MACE-MPA-0 (machine-learned potential) gives TaCoIrAl5 (P1) (remark: doubtful: it relaxed to a cell whose proportions differ from the given one's by over 8%) an atomic volume of 14.5 Å³/atom.
SevenNet-l3i5 (machine-learned potential) gives Ni2InCuSn4 (P-3m1) (on the lattice of Ni2PdCuSn4) a Hill shear modulus of 22.03 GPa, a Young's modulus (Voigt–Reuss–Hill average) of 62.23 GPa, a single-crystal elastic constant C11 of 141.9 GPa, a single-crystal elastic constant C12 of 109.3 GPa, a single-crystal elastic constant C13 of 106.0 GPa and a single-crystal elastic constant C33 of 138.1 GPa.
HSE06 hybrid DFT gives Zr2Hf2PtSe10 (P3m1) (-1.5% uniaxial strain along [11-20]) a calculated direct gap E<sub>g</sub>,dir of 1.490 eV.
DD-PBE0 predicts that 4H-ZnS (P63mc) (+1% biaxial strain in the (11-20) plane) has a strong optical absorption onset E<sub>onset</sub> at 10 μm⁻¹ of 4.554 eV, a reflectance at 589 nm of 16.63 %, a real part of the complex refractive index at 589 nm of 2.377, a k (589 nm) of 0.000, a real part of the complex refractive index at 193 nm of 3.058 and a k (193 nm) of 1.348. In the lab, unstrained ZnS (zincblende, F-43m) shows a refractive index of 2.37 (average index).
DFT-LDA gives ScIn6GaN8 (P3m1) an average electron effective mass of 0.08 m_0.
rev-vdW-DF2 predicts that rhombohedral SnAg<sub>2</sub>Cl<sub>6</sub> (R-3) (-3% (0001) biaxial strain) (remark: doubtful) has a reciprocal of the direction-averaged inverse hole effective mass of 1.704 m_0.
WC predicts that CrPt (Pmma) has a magnetic moment per atom of 0.00 μB/atom.
HSE06 hybrid DFT predicts that hexagonal In<sub>3</sub>AgIr<sub>2</sub>Y<sub>3</sub> (P-62m) (under 4 GPa pressure) has a calculated electronic band gap of 0.00 eV.
r2SCAN meta-GGA predicts that orthorhombic Ni<sub>7</sub>Co<sub>2</sub>Mn<sub>3</sub> (Pmmm) (under 4 GPa pressure) has a N(E) within ~0.4 eV of E<sub>F</sub> of 0.721 states/eV per atom, a spin polarization P close to the Fermi level of -32.01 % and a maximum atom-resolved spin moment of 3.448 Bohr magnetons.
GGA-PBEsol predicts that monoclinic ZnAg<sub>2</sub>SiO<sub>4</sub> (C2/m) has an atomic volume of 11.3 Å³/atom. When ZnAg2SiO4 (Pc) is measured, the volume is 12.98 Å³/atom (diffraction).
TASK gives trigonal TaZrHfS<sub>6</sub> (P3m1) (under 0.5 GPa pressure) a N(E) within ~0.2 eV of E<sub>F</sub> of 0.257 states/eV per atom.
r²SCAN+rVV10 gives orthorhombic Ni<sub>5</sub>PtFeMn (Amm2) a N(E) within ~0.2 eV of E<sub>F</sub> of 0.432 states/eV per atom, a spin polarization P close to the Fermi level of -35.40 % and a maximum atom-resolved spin moment of 3.710 Bohr magnetons.
HSE06 hybrid DFT predicts that trigonal ordered Cd<sub>0.5</sub>Hg<sub>0.5</sub>S<sub>0.5</sub>Se<sub>0.5</sub> (P3m1) (-2.4% (0001) biaxial strain) has a calculated direct gap E<sub>g</sub>,dir of 0.691 eV.
r2SCAN meta-GGA gives triclinic Ga<sub>4</sub>AlNP<sub>4</sub> (P1) (-1.6% (001) biaxial strain) a reciprocal of the direction-averaged inverse hole effective mass of 0.365 m_0, a total energy per atom referenced to zero strain of 5.935 meV per atom and an average of the two in-plane principal stresses (tension taken as positive) of -3.309 GPa.
HISS gives monoclinic Pt<sub>3</sub>NiCaS<sub>5</sub>O<sub>3</sub> (Cm) (remark: not the ground state) a magnetic moment per atom of 0.15 μB/atom.
MACE-MPA-0+D3(BJ) (machine-learned potential) gives monoclinic Bi<sub>3</sub>As<sub>5</sub>Te<sub>6</sub> (Pm) (+1% (001) biaxial strain) a total energy per atom referenced to zero strain of 0.924 meV per atom and an average of the two in-plane principal stresses (tension taken as positive) of 0.527 GPa.
MACE-MPA-0 (machine-learned potential) gives tetragonal MnSrBaO<sub>4</sub> (I4mm) a bulk modulus of 91 GPa.
GGA-PBEsol predicts that tetragonal PdHf (P4/nmm) has a single-crystal elastic constant C13 of 119.6 GPa, a single-crystal elastic constant C33 of 221.2 GPa, a single-crystal elastic constant C44 of 77.63 GPa, a ν (Hill average) of 0.333, a speed of sound (longitudinal, polycrystalline) of 4.081 km/s and a transverse acoustic velocity v<sub>T</sub> in polycrystalline form of 2.041 km/s.
GGA-PBEsol predicts that tetragonal CoMoTa (I4mm) (remark: without LO-TO splitting) has a highest-frequency Γ mode without LO–TO splitting of 205 cm^-1.
TASK predicts that NaLi2CrO4 (I-42m) (at 5 GPa) has a magnetic moment per atom of 0.12 μB/atom.
PET-OMAD-S (machine-learned potential) gives rhombohedral GaCu<sub>2</sub>PdSc<sub>4</sub> (R-3m) (+1% (11-20) biaxial strain) a total energy per atom referenced to zero strain of 1.740 meV per atom and an average of the two in-plane principal stresses (tension taken as positive) of 1.608 GPa.
MACE-MPA-0 (machine-learned potential) gives monoclinic ordered ScTa<sub>0.5</sub>Nb<sub>0.5</sub>N<sub>2</sub>O (Pm) a bulk modulus of 155 GPa.
GGA-PBEsol predicts that monoclinic HfLi<sub>2</sub>K<sub>2</sub>S<sub>4</sub> (C2/m) (shear strain of +3.38% between the [010] and [001] directions) has a calculated electronic band gap of 1.38 eV.
MACE-MPA-0 (machine-learned potential) predicts that Ca2LaNbO6 (P21/c) (remark: without LO-TO splitting) has a highest-frequency Γ mode without LO–TO splitting of 705 cm^-1.